## M-YbTaO$_{4}$
r2SCAN results
volume per atom: 11.9 Å^3/atom
expt.: volume 11.89 Å³/atom (diffraction)

## monoclinic La$_{8}$RuGa$_{2}$ in C2/m, no. 12
r2SCAN results
volume per atom: 29.7 Å^3/atom

## rhombohedral Na$_{4}$NdSm$_{3}$Se$_{8}$ in R$\bar{3}$m, no. 166
r²SCAN+rVV10 results
volume per atom: 26.3 Å^3/atom

## Zn2SnS4 in P-42m
r2SCAN results
volume per atom: 22.3 Å^3/atom

## orthorhombic Y$_{3}$Rh$_{2}$Ge$_{2}$ in Pbcm, no. 57
r2SCAN results
volume per atom: 20.6 Å^3/atom

## monoclinic Ba$_{2}$Ca(HPO$_{4}$)$_{2}$(H$_{2}$PO$_{4}$)$_{2}$ in P2$_{1}$/c, no. 14
r2SCAN results
volume per atom: 11.8 Å^3/atom
expt.: volume 11.74 Å³/atom (293 K, diffraction)

## rhombohedral Y$_{2}$CrIr$_{3}$ in R$\bar{3}$m, no. 166
r2SCAN results
volume per atom: 17.7 Å^3/atom

## hexagonal FrMgI$_{3}$ in P6$_{3}$/mmc, no. 194
r²SCAN+rVV10 results
volume per atom: 40.7 Å^3/atom

## Sr3CaGa in P42/mnm
r2SCAN results
volume per atom: 43.2 Å^3/atom

## hexagonal Na$_{3}$Sb
r²SCAN+rVV10 results
volume per atom: 28.8 Å^3/atom
expt.: volume 29.48 Å³/atom (diffraction)

## Bi3TiNbO9 in I4mm
r2SCAN results
volume per atom: 13.1 Å^3/atom

## CaTaRh2 in P4/mmm
r2SCAN results
volume per atom: 18.3 Å^3/atom

## ThRh4B4 in P42/nmc
r2SCAN results
volume per atom: 12.1 Å^3/atom

## LiTbS2 in R-3m
r2SCAN results
volume per atom: 20.6 Å^3/atom

## TlPbErCl6 in P-31c
r²SCAN+rVV10 results
volume per atom: 32.0 Å^3/atom

## tetragonal ordered SrAg$_{2}$Sb$_{1.5}$As$_{0.5}$ in P$\bar{4}$m2, no. 115
r²SCAN+rVV10 results
volume per atom: 24.8 Å^3/atom

## monoclinic Sr$_{4}$Bi$_{4}$Mn$_{2}$Nb$_{4}$O$_{23}$ in C2/m, no. 12
r²SCAN+U results
volume per atom: 13.4 Å^3/atom

## monoclinic Ca$_{3}$MgBr$_{6}$Cl$_{2}$ in C2/m, no. 12
r²SCAN+rVV10 results
volume per atom: 29.3 Å^3/atom

## orthorhombic Pd$_{2}$AuAl$_{2}$ in Cmc2$_{1}$, no. 36
r2SCAN results
volume per atom: 15.3 Å^3/atom

## cubic Mg$_{2}$PdAg in Fm$\bar{3}$m, no. 225
r2SCAN results
volume per atom: 16.8 Å^3/atom

## orthorhombic Ca$_{6}$Pd$_{2}$Al in Immm, no. 71
r2SCAN results
volume per atom: 29.1 Å^3/atom

## monoclinic K$_{2}$ZnPt$_{2}$O$_{6}$ in C2/m, no. 12
r2SCAN results
volume per atom: 13.8 Å^3/atom

## monoclinic Sr$_{3}$Ni$_{2}$Ga$_{3}$ in C2/m, no. 12
r2SCAN results
volume per atom: 24.3 Å^3/atom

## tetragonal Ba$_{2}$Au$_{4}$Zn$_{3}$Al in P$\bar{4}$m2, no. 115
r2SCAN results
volume per atom: 22.7 Å^3/atom